DFT results

Task: estimate the GGA-PBEsol result for tetragonal Ag₂CdI₄ (I4̄2m) ((100) in-plane biaxial strain of -2.4%).
Answer: static dielectric constant κ 6.9

Task: estimate the r²SCAN result for RaPtBr₆ (R3̄m) (remark: without LO-TO splitting).
Answer: top zone-centre optical mode 216 cm⁻¹

Q: What does r²SCAN give for hexagonal Co₃N?
A: The mean density of states in a window of roughly ±0.2 eV centred on EF is 0.930 states/eV per atom, the spin polarization near EF is -68.92 % and the maximum local spin moment is 1.310 Bohr magnetons.

Q: What does r²SCAN give for BeCd₃O₄ (I4̄2m) (remark: without LO-TO splitting)?
A: The top zone-centre optical mode is 643 cm⁻¹.

Q: What does GGA-PBEsol give for CaCu₂GeS₄ (I222)?
A: The orientationally averaged effective hole mass (harmonic average) is 0.787 m0, the polycrystalline shear modulus in the Voigt-Reuss-Hill approximation is 15.48 GPa, the Hill Young's modulus EH is 43.13 GPa, the Poisson's ratio (Hill) is 0.393 and the longitudinal wave velocity of the polycrystalline aggregate is 4.792 km/s.

Q: What does DFT-LDA give for WTi2C2Si (P63/mmc)?
A: The calculated energy gap is 0.00 eV.

Task: estimate the HSE result for InCu₃O₂ (R3̄m).
Answer: mean density of states in a window of roughly ±0.2 eV centred on EF 0.033 states/eV per atom

Task: estimate the optB86b-vdW result for MgSc2O (R-3m).
Answer: calculated energy gap 0.00 eV

Task: estimate the r²SCAN result for TaIr (I4₁/amd).
Answer: heat of formation -0.57 eV atom⁻¹

Q: What does r²SCAN give for Pb2TiSnO6 (P4mm)?
A: The cell volume per atom is 13.1 Å³ per atom.

Q: What does vdW-DF3-opt2 give for Sr₂SnSi₂ (P2/m)?
A: The mean density of states in a window of roughly ±0.4 eV centred on EF is 0.413 states/eV per atom.

Q: What does GGA-PBEsol give for CaRh₂TlPb (I4mm) (under an applied pressure of 5 GPa)?
A: The mean density of states in a window of roughly ±0.2 eV centred on EF is 0.432 states/eV per atom.

Q: What does r2SCAN+D3(BJ) give for SnPtS₃Se (Cm) ([001] axis strained uniaxially by +1%)?
A: The lowest optical-branch frequency at the BZ center (negative for an imaginary mode) is 93.57 cm⁻¹.

Q: What does HSE give for MgHg₄S₅ (R3m)?
A: The calculated energy gap is 0.79 eV.

Q: What does r²SCAN give for SrZnWO₅ (C2/c)?
A: The calculated energy gap is 2.97 eV.

Task: estimate the GGA-PBEsol result for ZrTiCuIn (P4mm).
Answer: bulk elastic modulus 118 GPa

Q: What does DFT-LDA give for L12 NiAu₃ (Pm3̄m) (remark: doubtful)?
A: The mean density of states in a window of roughly ±0.2 eV centred on EF is 0.559 states/eV per atom and the avg. Fermi velocity vF is 5.165 10⁵ m/s.

Q: What does MACE-MPA-0 (machine-learned potential) give for Ga₃BNSb₃ (Cm) (remark: doubtful: it relaxed to a cell whose proportions differ from the given one's by over 8%; without LO-TO splitting)?
A: The top zone-centre optical mode is 734 cm⁻¹.

Q: What does r²SCAN give for CsLiSnBr₄Cl₂ (C2) ((001) in-plane biaxial strain of -1%)?
A: The calculated min. direct gap is 2.721 eV.

Task: estimate the DFT-LDA result for CaAlF₆ (Fm3̄m).
Answer: calculated energy gap 0.00 eV

Q: What does PET-OMat-S+D3(BJ) (machine-learned potential) give for MgAl₂Se₄ (I422)?
A: The heat of formation is -0.81 eV atom⁻¹.

Task: estimate the PET-MAD-S 1.6 (machine-learned potential) result for Ti₃Pd₂ (I4/mmm).
Answer: cell volume per atom 16.0 Å³ per atom

Q: What does rVV10 give for Sr₂Mg₃O₅ (Immm) ([001] axis strained uniaxially by -0.8%)?
A: The energy relative to the unstrained structure is 0.558 meV atom⁻¹ and the tension-positive uniaxial stress is -1.506 GPa.

Task: estimate the GGA-PBEsol result for Cu₃Co₄Ge₂ (P3̄m1).
Answer: elastic tensor component C13 122.3 GPa, elastic tensor component C33 356.8 GPa, elastic tensor component C44 65.30 GPa, maximum local spin moment 0.799 Bohr magnetons, Poisson's ratio (Hill) 0.345 and longitudinal wave velocity of the polycrystalline aggregate 5.621 km/s

Task: estimate the r²SCAN result for LiAl₃ (Cmmm) (lattice fixed to that of ZnAl₃).
Answer: electron-phonon coupling strength λ 0.484 and electron mean free path λ (300 K) 14.43 nm

Q: What does GGA-PBEsol give for La5YIn2N2 (I4/mmm)?
A: The mean density of states in a window of roughly ±0.2 eV centred on EF is 0.536 states/eV per atom, the polycrystalline shear modulus in the Voigt-Reuss-Hill approximation is 47.27 GPa, the Hill Young's modulus EH is 117.0 GPa, the elastic tensor component C11 is 128.5 GPa, the elastic tensor component C12 is 52.07 GPa and the elastic tensor component C13 is 41.75 GPa.

Task: estimate the HSE result for L12 MnPd₃ (Pm3̄m).
Answer: cell volume per atom 15.1 Å³ per atom
In the lab, MnPd3 (I4/mmm) shows a volume of 14.83 Å³/atom (diffraction).

Task: estimate the PET-OMAD-S (machine-learned potential) result for Ti₆InBi (Pm3̄).
Answer: longitudinal wave velocity of the polycrystalline aggregate 4.493 km/s, polycrystalline transverse sound velocity 1.997 km/s and elastic Debye temperature θD 257.7 K

Task: estimate the GAM result for ScRuNiIn (F4̄3m).
Answer: cell volume per atom 16.5 Å³ per atom

Task: estimate the GGA-PBEsol result for Sc₃GaAlN₅ (R3m) ([0001] axis strained uniaxially by +3%).
Answer: energy relative to the unstrained structure 9.410 meV atom⁻¹ and tension-positive uniaxial stress 7.900 GPa

Q: What does PET-OMat-S (machine-learned potential) give for B₂Al₂P₃As (P3m1)?
A: The cell volume per atom is 16.8 Å³ per atom.

Q: What does MS2 give for CaZnAgSi₂ (I4̄m2)?
A: The mean density of states in a window of roughly ±0.2 eV centred on EF is 0.195 states/eV per atom.